Simulation summary

Ni<sub>6</sub>In<sub>5</sub>Sn (No. 155), sheared by +2.25% between the [0001] and [1-100] axes by DFT-LDA => density of states within about 0.4 eV of the Fermi level 0.549 states/eV per atom
LaAuGa<sub>6</sub> (No. 123) by r2SCAN meta-GGA => lowest optical phonon at the zone centre (negative if imaginary) 49.71 cm⁻¹
BaMgAsBr (P4/nmm), +1% biaxial strain in the (110) plane by DFT (PBEsol) => lowest optical phonon at the zone centre (negative if imaginary) 41.13 cm⁻¹, mean electronic relative permittivity 7.293, long-wavelength refractive index (mean over directions) 2.701
WTi<sub>5</sub> (No. 155), lattice fixed to that of WAl<sub>5</sub> by r2SCAN meta-GGA => mean distance to the nearest neighbour 2.657 Å, mean distance from the Ti site to its 12 nearest neighbours 2.807 Å
Hf<sub>2</sub>NbV<sub>5</sub>S<sub>12</sub> (No. 1) by DD-r²SCANH+SOC => calculated band gap 1.12 eV
MgSO<sub>4</sub> (No. 63), under an applied pressure of 7.5 GPa by DFT (PBEsol) => volume 10.2 Å³/atom [experiment: MgSO4 (Cmcm) at ambient pressure: volume = 11.03 Å³/atom (300 K, diffraction)]
Li2AgAsS4 (I-42m) by PET-OMat-S (machine-learned potential) => lowest optical phonon at the zone centre (negative if imaginary) 52.72 cm⁻¹
RbOsF6 (R-3), on the lattice of KOsF6 by DFT (PBEsol) => largest spin moment on one atom 1.584 μB
Co<sub>3</sub>In<sub>2</sub>B<sub>2</sub> (No. 65) by DFT (PBEsol) (remark: without LO-TO splitting) => highest zone-center phonon 847 cm-1
In<sub>3</sub>Al<sub>3</sub>PAs<sub>5</sub> (No. 156) by M08-HX => calculated smallest direct gap 3.944 eV
AlB2-type NbB<sub>2</sub> (No. 191) by mBEEF => density of states within about 0.4 eV of the Fermi level 0.330 states/eV per atom
TaRhCo (No. 194), biaxially strained by +1.5% in the (0001) plane by MACE-MPA-0 (machine-learned potential) => energy relative to the unstrained cell 10.76 meV/atom, mean in-plane stress, positive in tension 7.965 GPa
LaCoAl<sub>4</sub>Ge<sub>2</sub> (No. 166) by HSE12 => volume 19.2 Å³/atom
Rb<sub>2</sub>LiIrBr<sub>6</sub> (No. 164) by r²SCAN+SOC => formation energy -1.45 eV/atom
La<sub>5</sub>ScIn<sub>2</sub>N<sub>2</sub> (No. 139) by PET-OMat-S (machine-learned potential) => bulk modulus 68 GPa
BaSrIrGa (R3m) by HSEsol => density of states within about 0.2 eV of the Fermi level 0.653 states/eV per atom, mean Fermi velocity 3.270 10⁵ m/s
Sc<sub>2</sub>SeS (No. 166) by r2SCAN meta-GGA => resistivity times mean free path, ρλ (in the basal plane) 14.15 10⁻¹⁶ Ω m², resistivity times mean free path, ρλ (along c) 34.87 10⁻¹⁶ Ω m²
H<sub>4</sub>GeNCl<sub>3</sub> (No. 146), under an applied pressure of 1 GPa by DFT-LDA (remark: without LO-TO splitting) => highest zone-center phonon 3242 cm-1
In<sub>3</sub>AlAs<sub>2</sub>Sb<sub>2</sub> (No. 35), uniaxially strained by +0.5% along [010] by DFT (PBEsol) => energy relative to the unstrained cell 0.151 meV/atom, uniaxial stress, positive in tension 0.338 GPa
Rb<sub>2</sub>PdS<sub>2</sub> (No. 71) by HSE06 hybrid DFT => calculated smallest direct gap 2.812 eV
Pd<sub>2</sub>AuIn<sub>3</sub> (No. 164) by DFT (PBEsol) => lowest optical phonon at the zone centre (negative if imaginary) 50.21 cm⁻¹
Al<sub>3</sub>GaTeSe<sub>2</sub>S (No. 6) by r²SCAN+D3(BJ) (remark: doubtful) => electron effective mass 0.43 m_e
Cs<sub>3</sub>KPt<sub>2</sub>H<sub>4</sub> (No. 115) by r²SCAN+D3(BJ)-ATM (remark: without LO-TO splitting) => highest zone-center phonon 2016 cm-1
Mg<sub>3</sub>CuGa<sub>3</sub>Ge<sub>2</sub> (No. 189) by MACE-MPA-0 (machine-learned potential) => bulk modulus 58 GPa
AgAuSn (I4mm) by r²SCAN-L => volume 20.5 Å³/atom
ScNaTe<sub>2</sub> (No. 113), lattice fixed to that of ScAgTe<sub>2</sub> by HSE06 hybrid DFT => calculated band gap 1.26 eV [experiment: unstrained ScNaTe2 (R-3m): band gap = 1.2 eV (powder, optical absorption)]
Ga<sub>2</sub>Al<sub>2</sub>PSb<sub>3</sub> (No. 8) by r2SCAN meta-GGA => formation energy -0.30 eV/atom
Y<sub>2</sub>W<sub>2</sub>S<sub>9</sub> (No. 2) by HISS => calculated band gap 1.32 eV
Y2Cl2I3Br (P1) by r²SCAN+D3(BJ) (remark: doubtful) => electron effective mass 1.39 m_e
TiCo<sub>2</sub>Ge (No. 139) by r²SCAN+rVV10 => magnetic moment 0.50 μB/atom [experiment: TiCo2Ge (L2_1 Heusler, Fm-3m): saturation moment per atom = 0.485 μB (5 K, SQUID magnetometry)]
Rb<sub>2</sub>VF<sub>4</sub> (No. 139), biaxially strained by +1% in the (001) plane by DFT-LDA => magnetic moment 0.00 μB/atom
HfNi<sub>2</sub>Cu (No. 119) by DFT (PBEsol) => resistivity at 300 K 7.2 μΩ cm